1. diamond cubic Si (Fd-3m), P substituting for Si, 1.85% P: GFN1-xTB (tight binding) calculated largest eigenvalue gap in the neighborhood of the Fermi level 0.405 eV, calculated occupied-unoccupied gap 0.000 eV; vs lab value: undoped Si (diamond structure, Fd-3m): band gap 1.12 eV
2. zirconium nitride (P6₃/mmc), C_N, 1/18 substitution: DFT-PBEsol density of electronic states g(E) within roughly 0.4 eV on either side of the Fermi level 0.272 states/eV per atom
3. β-gallium selenide, 2D sheet, 2-layer slab: PBE+D3 calculated band-gap energy 1.48 eV; vs lab value: GaSe (P63/mmc): optical gap 3.3 eV (nanostructure, 1 layer, cathodoluminescence)
4. Pt2AgZn (P4/mmm), Au substituting for Ag, 1 in 8: DFT-PBE density of electronic states g(E) within roughly 0.4 eV on either side of the Fermi level 0.378 states/eV per atom
5. ZnMg₂O₃(11-20) slab (P-3m1), thickness t = 9.0 Å: PBE+D3 (remark: doubtful: it includes the strain energy of another functional's geometry) surface formation energy 2.33 J m-2
6. β-mercury sulfide (F-43m), Se_S, 1/16 substitution: DFT-PBEsol energy of substitution -0.02 eV
7. antifluorite sodium selenide (Fm-3m): DFT-PBE frequency of the highest optical mode at Γ in the computed cell 221.3 cm^-1
8. matlockite (PbFCl) (P4/nmm), (100) surface, 10.2 Å film: hybrid DFT (HSE06) calculated band-gap energy 4.60 eV; vs lab value: bulk PbFCl (P4/nmm): band gap 5.2 eV (single crystal, reflection spectroscopy)
9. lithium cyanamide (I4/mmm): DFT (LDA) (remark: doubtful: it includes the strain energy of another functional's geometry) E_form -0.84 eV per atom
10. fluorite SrF2 (Fm-3m), (110) surface, 10.0 Å film: DFT (LDA) surface formation energy 0.72 J m-2; vs lab value: SrF2 (fluorite, Fm-3m): surface energy 0.356 J/m² (controlled cleavage)
11. ZnSnTe₂ (R3m), 2D sheet, 2-layer slab: r2SCAN+rVV10 (remark: doubtful) conduction band minimum below the vacuum level 5.65 eV
12. lutetium fluoride (P-3m1): revPBE calculated band-gap energy 7.25 eV
13. Sc2TaNbO8 (I-4): DFT (r2SCAN) m_e* 2.44 mₑ
14. AlGaAsP (I2₁2₁2₁): PBE+D3(BJ) calculated band-gap energy 1.31 eV
15. ilmenite cobalt(II) titanate(0001) slab, thickness t = 4.7 Å: DFT-PBE highest spin moment of any atom 2.240 μB
16. vanadium dioxide(R), (100)-oriented surface, thickness t = 6.9 Å: DFT-PBE surface formation energy 0.53 J m-2
17. HfWN2 (P-6m2): PET-OMAD-S (machine-learned potential) average volume per atom 10.8 Å3/atom
18. SnNbS₂Se₂ (Pmm2): DFT (LDA) density of electronic states g(E) within roughly 0.4 eV on either side of the Fermi level 0.332 states/eV per atom
19. ZnCdTe₂ (R3m), I_Te (next to 3 Cd and 1 Zn), 1/14 substitution: DFT-PBE energy of substitution 0.77 eV
20. CGeSi₆(11-20) slab (P3m1), thickness t = 7.4 Å: DFT-PBEsol (remark: doubtful: it includes the strain energy of another functional's geometry) surface formation energy 0.86 J m-2
21. cupric oxide (P4₂/mmc): DFT-PBEsol lattice parameter along the a axis 2.891 Å, unit cell dimension c 5.103 Å, ρ 6.196 g/cm3, mean nearest-neighbour distance 1.928 Å, minimum distance between any two atoms 1.928 Å; vs lab value: CuO (tenorite, C2/c): density 6.5 g/cm³ (mineral specific gravity)
22. ilmenite-type lithium metaarsenate, Sn_As, 25% Sn doping: PBE+D3 total magnetization of the cell 1.001 μB, highest spin moment of any atom 0.111 μB
23. Pb₂SnSi₃Ge₆(10-10) slab (P31m), thickness t = 18.7 Å: DFT-PBEsol calculated band-gap energy 0.00 eV
24. magnesium oxide, thin (001)-oriented layer, thickness ≈ 8 Å, Se substituted for the outermost O: DFT (LDA) density of electronic states g(E) within roughly 0.2 eV on either side of the Fermi level 0.337 states/eV per atom
25. W₂NbTaSe₈ (Pmm2), V_Se⁰ (site 4 of 4), 24-atom cell, chemical potentials of the pure elements: DFT (LDA) (remark: doubtful: it includes the strain energy of another functional's geometry) energy of formation 3.77 eV
26. NbTaNa₂O₆ (R-3), Na_Ta⁰, 40-atom cell, chemical potentials of the pure elements: DFT (LDA) (remark: doubtful: it includes the strain energy of another functional's geometry) energy of formation 14.27 eV
27. RbCs₅O₂Br₂ (I4/mmm): DFT-PBE E_form -1.30 eV per atom
28. CdAu₂Ca (Fm-3m), Zn_Au, 1/16 substitution: DFT (r2SCAN) density of electronic states g(E) within roughly 0.4 eV on either side of the Fermi level 0.361 states/eV per atom
29. VMo3Te5S3 (Pm): rVV10 E_form -0.42 eV per atom
30. NbKS₂(11-20) slab (P6₃/mmc), thickness t = 6.8 Å: DFT-PBE ionization potential 2.13 eV
31. Cd₃ZnAs₈ (C222): PET-OMat-S (machine-learned potential) compression modulus 36 GPa
32. Nb₂AsP(100) slab (Imm2), thickness t = 10.2 Å: DFT (r2SCAN) density of electronic states g(E) within roughly 0.2 eV on either side of the Fermi level 0.526 states/eV per atom